Computed values

Cu2O(100) with 5.6 bridging OH per nm² (a model of copper's native oxide), tricarbonyl(trimethylenemethane)ruthenium adsorbed on a full inhibitor layer of bis(dimethylamino)dimethylsilane (bound by SiMe2(NMe2)2 + H* → SiC4H12N* + C2H7N; 1.4 per nm²), less one molecule per cell,, 1.43 nm² cell, gas at 10 Pa by transition-state theory on r2SCAN+rVV10 (remark: not checked against measurements; with estimated vibrations) => log10 θ_mol,eq (fractional, non-reactive) at 250 °C -7.0
amorphous InGaZnO4 (cooled at 3 K/ps), Ga atom (neighbours O at 1.81, 1.85, 1.87 and 1.87 Å; nearest metal Zn at 2.80 Å; 2.29 Å from the defect) at an O vacancy (charge +2; the missing O was bonded to 2 In, 1 Ga and 1 Zn; nearest metals In at 2.0 Å, Zn at 2.1 Å, Ga at 2.3 Å, In at 2.8 Å and In at 2.8 Å) by LAK on r2SCAN geometries (remark: such values missed their lab check; a learned potential made the glass; includes a lasting rearrangement of the glass) => NQCC C_Q for Ga-71 16.1 MHz, EFG asymmetry parameter η 0.47
reaction Mo(acac)* + O* → Mo(CH3C(O)CHC(CH2)O)* + OH* on Mo(321), acac: acetylacetonate by optB88-vdW//rev-vdW-DF2 (remark: this method puts whole depositions too far uphill) => energy of reaction with all species adsorbed separately 0.23 eV
magnesium oxide (Fm-3m), H_i-H_i complex, charge -1, spin 1/2, about D2h symmetry, nucleus: H with 1 H at 1.21 Å and 4 Mg at 1.76 to 2.04 Å, part of the defect and with the most spin, mean of 2 alike by r2SCAN on HSE06 geometries (remark: this charge is never the stable one) => isotropic component of the ¹H hyperfine tensor 631 MHz, T(¹H) (A∥ = A_iso + 2T) 3.47 MHz, net spin within the atom's Voronoi cell 0.331 electrons
pseudomorphically strained Ni thin film on face-centered cubic Co(110) by r2SCAN+rVV10 => biaxial coherency strain relative to the film's own unstrained face-centered cubic (110) plane (positive in tension) 1.1 %
face-centered cubic rhodium by rev-vdW-DF2 => cell volume per atom 13.8 Å^3/atom [experiment: volume = 13.75 Å³/atom (diffraction)]
Al in place of one Ir atom 2.3 Å below the Al/Ir-terminated IrAl(110) surface by BEEF-vdW on rescaled rev-vdW-DF2 geometries (remark: the same calculation in rev-vdW-DF2 missed its lab check on pure metals) => Al-for-Ir substitution energy vs. solid aluminum and iridium 1.21 eV, E_seg (vs. equivalent site 4.4 Å deep, negative when this site is preferred) -0.69 eV
alpha-quartz silica (P3221), Os_Si, total magnetic moment 2 μB for q = +2 and 1 μB for q = +1 by HSE (remark: the spin is unsure) => generalised configuration coordinate offset ΔQ between the +2 and +1 charge states 3.41 amu^½ Å, peak atomic displacement for the +2/+1 charge-state pair 0.37 Å
uncovered β-Ga2O3(010), reaction Hf(NMe2)4 → Hf(NMe2)3* + NMe2* (dissociative adsorption), lateral cell area of 1.37 nm² by r2SCAN+rVV10 (remark: this method missed its lab check on barriers; a lower path may exist; the saddle may be that of another motion) => transition-state energy relative to the adsorbed state 0.31 eV, apparent activation energy (TS relative to the separated reactants) -4.81 eV, ΔE‡_rev 1.78 eV
(0001) surface of β-Si3N4 covered by 6.0 NH2 and 6.0 NH per nm², reaction N-H* + SiH(NMe2)3 → N-SiH(NMe2)2* + HNMe2 (first ligand exchange), lateral cell area of 1.50 nm² by RPBE//r2SCAN+rVV10 (remark: not checked against measurements) => ΔE_ads before reaction (negative if bound) 0.31 eV, reaction energy with both reactants and products at infinite separation 0.23 eV, reaction energy excluding product desorption (separated reactants to adsorbed products) 0.36 eV, E_des (product) -0.14 eV
(001) surface of CuCl2, reaction Cu(CH3)2* → Cu vacancy + Cu(CH3)2(g) at a top Cu atom (originally bonded to 4 Cl), A = 1.67 nm² per surface cell by r2SCAN+rVV10 (remark: not checked against measurements; a lower magnetic state may exist; a state may be metastable; an electron also moves, which the equation doesn't show; its electronic state is in doubt) => desorption energy of the volatile etch product 3.47 eV
gas-phase reaction NH3 + cyclo[CH2SiH2CH2SiH2] → CH3SiH2CH2SiH2NH2, second reactant: a molecular model of a carbosilane ring of two Si; surface modeled: a low-k organosilicate by transition-state theory with Eckart tunneling on CCSD(T)//ωB97X-D3(BJ) (remark: not checked against measurements) => log₁₀[k∞(100 °C)/(cm³ molec⁻¹ s⁻¹)] -32.7, log₁₀[k∞(200 °C)/(cm³ molec⁻¹ s⁻¹)] -28.5, log₁₀[k∞(300 °C)/(cm³ molec⁻¹ s⁻¹)] -25.8, log₁₀[k∞(400 °C)/(cm³ molec⁻¹ s⁻¹)] -23.8
amorphous TiO2 with 4.1 OH per nm², H2O adsorbed on a full inhibitor layer of butylphosphonic acid (bound by BuPO3H2 + OH* → PC4H10O3* + H2O; 3.4 per nm²), 1.46 nm² cell by HSE06-D3(BJ)//r2SCAN+rVV10 (remark: r2SCAN+rVV10 missed its lab check on layers' densities and losses; one patch of a glass that a learned potential made) => molecular adsorption energy, E(surface + molecule) − E(surface) − E(molecule) -0.60 eV
bare W(110) surface, reaction Ru(tmm)(CO)3 → Ru(tmm)(CO)2* + CO* (Ru(tmm)(CO)3 = tricarbonyl(trimethylenemethane)ruthenium) at a full inhibitor layer of 3-hexyne (bound by hexyne → C6H9* + ½ H2; 3.4 per nm²), slab cell with a surface area of 1.48 nm² by optB88-vdW//r2SCAN+rVV10 (remark: not checked against measurements; a higher saddle may lie on the way) => apparent barrier (transition state vs. separated reactants) 2.21 eV, ΔE‡ (from the adsorbed state) 2.81 eV, change in transition-state energy on inhibition, inhibited minus uninhibited, most favourable site on each surface 6.76 eV
gas-phase dissociative ionization e⁻ + RuMeCl2 → RuMeCl⁺ + Cl + 2 e⁻ by B2GP-PLYP-D3(BJ)//ωB97X-D3(BJ) (remark: not checked against measurements) => Eth (thermochemical, 0 K) 11.80 eV
B-tantalum pentoxide, N_O, 8f Wyckoff site, 2 Ta neighbours, mean distance 1.92 Å by r²SCAN => number of unpaired electrons (q = +5) 0.0, number of unpaired electrons (q = +3) 0.0, number of unpaired electrons (q = +2) 1, number of unpaired electrons (q = +1) 0.0, number of unpaired electrons (q = -1) 0.0
wurtzite AlN with In on 8.33% of the cation sites, (0001) film at 0% biaxial strain, one quasi-random Al44In4N48 cell by r2SCAN+rVV10 (remark: this method missed its lab check) => in-plane optical dielectric constant (perpendicular to c) 4.38, electronic dielectric constant along [0001] 4.58
h-BN-like AlN with 4.17% Lu substitution on the cation sublattice, layers constrained to be planar, unstressed, disorder represented by a single Al46Lu2N48 quasirandom cell by LDA (remark: not checked against measurements) => E − Ewz 173.0 meV per formula unit
atomic H adsorbed on Ru(0001) precovered with 1.3 chd per nm², 1.59 nm² cell, chd: 1,3-cyclohexadiene by optB88-vdW//rev-vdW-DF2 (remark: the same calculation in rev-vdW-DF2 missed its lab check on clean surfaces; the search may have missed a lower arrangement of the layer) => ΔE_form, H2(g) reference -0.52 eV
amorphous indium-gallium oxide (1:2 In:Ga), O atom (bonded to 3 In and 1 Ga; 2.90 Å from the defect) at interstitial H (charge +1; as a hydroxyl; nearest metals Ga at 2.3 Å, In at 2.5 Å, Ga at 2.7 Å, Ga at 2.8 Å and In at 3.1 Å) by HSE06 on r2SCAN geometries (remark: such values missed their lab check; a learned potential made the glass) => C_Q(¹⁷O) -2.07 MHz
gas-phase dissociative ionization e⁻ + GaMe(CF3) → GaMe⁺ + CF3 + 2 e⁻ by B2GP-PLYP-D3(BJ)//ωB97X-D3(BJ) (remark: not checked against measurements) => Eth (thermochemical, 0 K) 9.17 eV
4H-SiC (P63mc), Mg on Si's site next to interstitial H, 4H polytype, charge +1, spin 1, on the quasi-cubic site of Si, about Cs symmetry, nucleus: Si with 4 C at 1.85 to 1.90 Å, 3.74 Å from the atom with the most spin by DD-PBE0 on HSE06 geometries => net spin within the atom's Voronoi cell 0.000 electrons
single gas-phase pair of neutral Nb and Cs atoms, lowest electronic state found, head-on collision, vs. center-of-mass energy by scalar-relativistic r2SCAN (remark: not checked against measurements) => r_min at 1000 eV 0.711 Å, r_min at 3000 eV 0.509 Å
single Mn atom on freestanding 1T-SnS2 monolayer with two S vacancies at nearest sites on opposite faces by rev-vdW-DF2 on r2SCAN+rVV10 geometries (remark: the same calculation in r2SCAN+rVV10 missed its lab check) => energy at the penetration transition state, referenced to the free atom -2.05 eV, ETS for penetration vs. adatom on the pristine sheet 1.38 eV
4-atom iridium nucleus on the surface of monolayer WSe2, no chemical reaction with the support by rev-vdW-DF2 (remark: the same calculation in r2SCAN+rVV10 missed its lab check) => energy of the heaped or upright form less the flat-lying form -0.87 eV
gaseous AlMe2(nBu), name: butyldimethylaluminium by ωB97M-V without VV10//ωB97X-D3(BJ) (remark: not checked against measurements) => isotropic static electronic polarizability 15.2 Å3
the gas-phase dissociation TaCl2(OH)⁻ → TaCl2 + OH⁻ by ωB97M-V//ωB97X-D3(BJ) (remark: not checked against measurements; a ground state's spin is unsure) => dissociation energy (T = 0 K) 4.74 eV
atomic O adsorbed on hydroxylated wurtzite ZnO(0001), with 5.6 bridging OH per nm², adsorbate surface density 0.92 × 10¹⁸ m⁻² by ωB97M-V//r2SCAN+rVV10 (remark: not checked against measurements; the slab has an unscreened polarization field; a bond of the surface opens) => electronic adsorption energy ΔE_ads, exothermic negative -2.22 eV, ΔE_ads relative to ½ O2(g) 0.46 eV
rutile TiO2 supercell (8 formula units) with 1 Zn and 2 Ta substituting for Ti atoms, stress-free orthorhombic cell (Imm2), most stable ordering examined, axes of the rutile prototype with a ≤ b by GGA-PBEsol (remark: not checked against measurements; functionals disagree on whether it's polar; the cell is polar, so this may be a frozen ferroelectric's response; undoped rutile TiO2 comes out much too soft; includes local shifts around the defects) => P_ionic from formal oxidation states 7.3 μC/cm2
the gas-phase dissociation RhBr(CO)2 → Rh(CO)2 + Br by CCSD(T)//ωB97X-D3(BJ) (remark: not checked against measurements) => ΔE_diss(0 K) 3.25 eV
gaseous GaBr3(thf), name: tribromo(tetrahydrofuran)gallium by ωB97M-V//ωB97X-D3(BJ) => Br 4p character of the excess-electron orbital in the fragmented anion 40 %, Ga 4s character of the excess-electron orbital in the fragmented anion 34 %, Ga 4p character of the excess-electron orbital in the fragmented anion 19 %, proportion of the fragmented anion's extra-electron orbital not accounted for by shells occupied in the isolated atoms 6 %, r.m.s. radius of the captured electron's orbital in the anion after dissociation 2.2 Å
MgCl2(10-14), reaction Mg(CH3CN)* + 2 Cl* → Mg vacancy + MgCl2(CH3CN)(g) at a top Mg atom (originally bonded to 5 Cl), 1.56 nm² cell by ωB97M-V//r2SCAN+rVV10 (remark: not checked against measurements) => desorption energy of the volatile etch product 3.22 eV